First-principles data

Ni$_{2}$TaPO$_{7}$ (space group Cm) by HSE (remark: not the ground state) => maximum local spin moment 1.766 Bohr magnetons
MnO (space group P6$_{3}$mc), using the CdO cell parameters by r²SCAN => maximum local spin moment 4.413 Bohr magnetons [lab value: unstrained MnO (Fm-3m): ordered moment 4.79 μB (for Mn)]
Mn$_{2}$Pb$_{3}$Se$_{2}$Te$_{3}$ (space group R3m) by revPBE0 (remark: not the ground state) => maximum local spin moment 4.758 Bohr magnetons
Ni$_{7}$Cu (space group Fm$\bar{3}$m) by PBEsol+SOC => maximum local spin moment 0.588 Bohr magnetons, maximum absolute local orbital moment 0.047 Bohr magnetons
VInPF$_{6}$ (space group P3) by LDA => maximum local spin moment 3.001 Bohr magnetons
HgMn4S2Te3 (space group R3m) by HISS (remark: not the ground state) => maximum local spin moment 4.675 Bohr magnetons
α-BiFeO$_{3}$, (10$\bar{1}$0) plane strained biaxially by +2%, remaining dimensions unchanged by LDA => maximum local spin moment 3.865 Bohr magnetons [lab value: unstrained BiFeO3 (R3c): ordered moment 3.8 μB (for Fe, approximate)]
Ba$_{2}$MnTeO$_{6}$ (space group Fm$\bar{3}$m) by GGA-PBEsol (remark: not the ground state) => maximum local spin moment 4.092 Bohr magnetons [lab value: ordered moment 4.34 μB (for Mn, 2.1 K, neutron powder diffraction)]